Calculated properties

Calculations on beta-Bi2Pd (-2.4% uniaxial strain parallel to [110]) with DFT-LDA yield a volume of 23.8 Å³ per atom. In the lab, unstrained Bi2Pd (I4/mmm) shows a volume of 24.46 Å³/atom (diffraction).
With r2SCAN meta-GGA, we obtain for tantalum monosulfide [P-6m2, hexagonal] a density of 11.50 g/cm³, a mean distance to the nearest neighbour of 2.514 Å, a lattice constant a of 3.269 Å, a lattice constant c of 3.322 Å and a mean distance from the Ta site to its 6 nearest neighbours of 2.514 Å. In the lab, TaS (phase not stated) shows a density of 9.2 g/cm³.
Calculations on In4P3As [Pmm2, orthorhombic] with PET-MAD-S 1.6 (machine-learned potential) yield a volume of 26.4 Å³ per atom.
With PET-OMAD-S (machine-learned potential), we obtain for gamma-Ba4Ta2O9 [P6_3/m, hexagonal] (+2.4% biaxial strain parallel to (0001)) an energy relative to the unstrained cell of 9.167 meV/atom and a mean in-plane stress, positive in tension of 3.432 GPa.